PET-OMat-S (machine-learned potential) gives Mg2Zn5Te7 in R3m, #160 a formation energy of -0.58 eV/atom.
PBEsol predicts that ordered K2Si0.5Ge0.5P2 in I222, #23 (+1% [001] uniaxial strain) has a static dielectric constant of 10.7.
r²SCAN predicts that CaMgPtGe2 in I-4m2 has a resistivity from phonons at 300 K (in the basal plane) of 13.70 μΩ cm, a resistivity from phonons at 300 K (along c) of 17.71 μΩ cm, an electron-phonon coupling constant λ of 0.243 and an electrons' mean free path at 300 K of 13.68 nm.
PET-OMat-S (machine-learned potential) gives PtZnGa in P-62m, #189 a formation energy of -0.46 eV/atom.
PET-MAD-S 1.6+D3(BJ) (machine-learned potential) predicts that KAgCdSeS in P-1, #2 has a shear modulus (Hill average) of 8.30 GPa, a Young's modulus (Hill average) of 22.09 GPa, a highest zone-centre vibration of the computed cell of 336.4 cm⁻¹, a Poisson's ratio (Hill average) of 0.331, a longitudinal speed of sound in a polycrystal of 2.668 km/s and a transverse speed of sound in a polycrystal of 1.342 km/s.
HISS predicts that Ni2AgSn in Cmcm, #63 has a density of states within about 0.2 eV of the Fermi level of 0.329 states/eV per atom.
HSE06 gives AgAlSiS4 in I-4, #82 ((001) biaxial strain, ε = -0.5%) a calculated band gap of 4.05 eV.
LDA predicts that HfW2N in Cmmm has a formation energy of -0.64 eV/atom.
vdW-DF3-opt2 gives InGa2P2As in I-4m2 a hole mass (harmonic mean over directions) of 0.108 m_e.
vdW-DF3-opt2 predicts that Pd5InGe in P4/mmm, #123 has a density of states within about 0.2 eV of the Fermi level of 0.315 states/eV per atom.
WC predicts that AgAlS2 (silver aluminium sulfide) in P3m1, #156 ((11-20) biaxial strain, ε = -0.8%) has a volume of 17.9 Å³/atom. As measured, unstrained AgAlS2 (P3m1) has a volume of 18.14 Å³/atom (diffraction).
HSE06 predicts that ZnWO4 in P2/c has a calculated band gap of 4.39 eV.
PBEsol gives Li2CaCl2Br2 in Cmmm, #65 a transverse speed of sound in a polycrystal of 1.790 km/s and an elastic Debye temperature of 209.4 K.
MACE-MPA-0 (machine-learned potential) predicts that NaVCl3 in P6_3/mmc, #194 (remark: not the ground state) has a volume of 24.3 Å³/atom.
vdW-DF3-opt1 gives Na2CdGeSe2S2 in C2, #5 a formation energy of -0.79 eV/atom.
HSE06 predicts that TaRuRhNi in Pmmm, #47 has a calculated band gap of 0.00 eV.